Calculated properties

Q: What does HSE give for CdAl$_4$As$_4$Se (space group R3m, no. 160)?
A: The cell volume per atom is 23.9 Å3/atom.

Q: What does r2SCAN+rVV10 give for Ba$_3$Ag$_4$Sn$_4$ intermetallic (space group Immm, no. 71)?
A: The cell volume per atom is 28.2 Å3/atom.

Task: estimate the r²SCAN result for Sr$_2$Co$_4$GaSi$_3$ (strontium cobalt gallium silicide) (space group P4mm, no. 99).
Answer: cell volume per atom 16.9 Å3/atom

Task: estimate the r2SCAN+rVV10 result for Tb$_2$In$_3$Pb$_3$ intermetallic (space group P4mm, no. 99).
Answer: cell volume per atom 26.1 Å3/atom

Task: estimate the r2SCANh result for ZrTi3In2N2 (space group P3m1).
Answer: cell volume per atom 15.0 Å3/atom

Q: What does r²SCAN give for Ga$_4$Sb$_3$N (space group P-43m, no. 215)?
A: The cell volume per atom is 23.5 Å3/atom.

Q: What does r²SCAN give for ThNi$_2$Al$_3$ intermetallic (space group P6/mmm, no. 191)?
A: The cell volume per atom is 16.4 Å3/atom.

Q: What does r²SCAN give for Ti$_3$Pd$_2$ intermetallic (space group P4/mmm, no. 123)?
A: The cell volume per atom is 15.8 Å3/atom.

Experiment gives LuCu2In (Fm-3m) a volume of 17.24 Å³/atom (diffraction).
Q: What does r²SCAN give for Heusler LuCu$_2$In (space group Fm-3m, no. 225)?
A: The cell volume per atom is 17.2 Å3/atom.

Task: estimate the r2SCAN+rVV10 result for CdGa$_4$Bi$_4$S (cadmium gallium bismuth sulfide) (space group R3m, no. 160).
Answer: cell volume per atom 30.2 Å3/atom

Task: estimate the HSE result for Li$_{24}$TaNb$_7$O$_{32}$ (lithium tantalum niobium oxide) (space group R3m, no. 160).
Answer: cell volume per atom 9.2 Å3/atom

Q: What does r²SCAN give for BiInTa$_2$O$_8$ (bismuth indium tantalum oxide) (space group P-1, no. 2)?
A: The cell volume per atom is 12.8 Å3/atom.

Task: estimate the HSE result for Pd6Ag2S (space group Cmmm).
Answer: cell volume per atom 15.7 Å3/atom

Q: What does r2SCAN+rVV10 give for Na$_2$RuONBr$_5$ (space group Pnma, no. 62)?
A: The cell volume per atom is 25.6 Å3/atom.

Task: estimate the r2SCAN+rVV10 result for CaIn2Sb2 (space group P63/mmc).
Answer: cell volume per atom 31.7 Å3/atom

Q: What does r2SCAN+rVV10 give for Ho2ZnSb4 (space group P-4m2)?
A: The cell volume per atom is 25.6 Å3/atom.

In the lab, MgAgSb (I-4c2) shows a volume of 22.27 Å³/atom (diffraction).
Q: What does r2SCANh give for magnesium silver antimonide (space group I-4c2, no. 120)?
A: The cell volume per atom is 22.3 Å3/atom.

Task: estimate the r²SCAN result for Co$_3$GeSi$_2$ (space group P6/mmm, no. 191).
Answer: cell volume per atom 12.6 Å3/atom

Task: estimate the r²SCAN result for Dy$_2$InSi$_2$ (dysprosium indium silicide) (space group Pbam, no. 55).
Answer: cell volume per atom 21.8 Å3/atom

Q: What does r2SCAN+U give for HfV$_2$O$_6$ (hafnium vanadium oxide) (space group Pbcn, no. 60)?
A: The cell volume per atom is 10.1 Å3/atom.

In experiments on Cs2SnSe3 (C2/m), the volume is 41.20 Å³/atom (diffraction).
Q: What does r2SCAN+rVV10 give for Cs$_2$SnSe$_3$ (cesium tin selenide) (space group C2/m, no. 12)?
A: The cell volume per atom is 39.4 Å3/atom.

Task: estimate the r2SCAN+D4 result for Te$_2$Se (space group P3m1, no. 156).
Answer: cell volume per atom 30.5 Å3/atom

Task: estimate the GGA-PBEsol result for Ge$_3$TeSe$_2$ (space group P-3m1, no. 164).
Answer: cell volume per atom 24.7 Å3/atom

Q: What does GGA-PBEsol give for Ti3SbH (space group Pm-3m)?
A: The cell volume per atom is 13.8 Å3/atom.

Task: estimate the r²SCAN result for Cu$_3$NbTe$_2$S$_2$ (space group Cmm2, no. 35).
Answer: cell volume per atom 23.5 Å3/atom

Q: What does r²SCAN give for CaScPd$_2$ intermetallic (space group P4/mmm, no. 123)?
A: The cell volume per atom is 19.7 Å3/atom.

In experiments on In2O3 (R-3c), the volume is 12.61 Å³/atom (diffraction).
Q: What does HSE give for In2O3 (space group Pbcn)?
A: The cell volume per atom is 12.3 Å3/atom.

In experiments on Ca3VN3 (Cmcm), the volume is 16.02 Å³/atom (diffraction).
Q: What does r2SCANh give for Ca$_3$VN$_3$ (calcium vanadium nitride) (space group Cmcm, no. 63)?
A: The cell volume per atom is 15.8 Å3/atom.

Task: estimate the r2SCAN+rVV10 result for BaCu$_2$Se$_3$ (barium copper selenide) (space group Cmcm, no. 63).
Answer: cell volume per atom 23.5 Å3/atom

Task: estimate the r²SCAN result for Ta11VN12 (space group R32).
Answer: cell volume per atom 10.6 Å3/atom

Task: estimate the r²SCAN result for YRhSi$_2$ (yttrium rhodium silicide) (space group Cmcm, no. 63).
Answer: cell volume per atom 17.7 Å3/atom

Q: What does r2SCAN+rVV10 give for MgZn$_3$Sb$_3$ (magnesium zinc antimonide) (space group R-3, no. 148)?
A: The cell volume per atom is 23.9 Å3/atom.